Calculated properties

* wurtzite SnC, (112̄0)-oriented surface, 5.3 Å film, hydrogen-capped: DFT (PBEsol) ionization potential 5.00 eV
* MgGeN₂ (No. 156), (112̄0)-oriented surface, 9.7 Å film: PBE+D3(BJ) ionization potential 4.65 eV
* WMoS3Se (Pm), sheet, 1 layer: DFT-LDA (remark: doubtful) ionization potential 6.17 eV
* β-MgCl2 (P-3m1), sheet, 1 layer: rVV10 ionization potential 8.35 eV
* CrSiTe3, sheet: r2SCAN meta-GGA ionization potential 5.24 eV
* ordered Sr₀.₅Ca₀.₅Te (No. 123), (110)-oriented surface, 12.9 Å film: r2SCAN meta-GGA ionization potential 4.80 eV
* Ga₃As₂Sb (No. 119), (100)-oriented surface, 10.3 Å film: DFT (PBE) ionization potential 4.59 eV
* BiGaO₃ (No. 161), (112̄0)-oriented surface, 11.0 Å film: DFT (PBEsol) ionization potential 6.52 eV
* InSbTe3, sheet: DFT (PBEsol) (remark: doubtful) ionization potential 5.19 eV
* Cu₂GeSe₃ (No. 9), (010)-oriented surface, 11.9 Å film: r2SCAN meta-GGA ionization potential 4.90 eV
* BaSnS₂, (010)-cut slab, about 12 Å thick, with Sr for the outermost Ba: DFT (PBEsol) ionization potential 4.08 eV
* cubic CeO₂, (111)-oriented surface, 6.3 Å film: DFT (PBE) ionization potential 6.24 eV [experimental value: CeO2 (Fm-3m): ionisation energy 7.7 eV (film, (111) face, photoelectron spectroscopy)]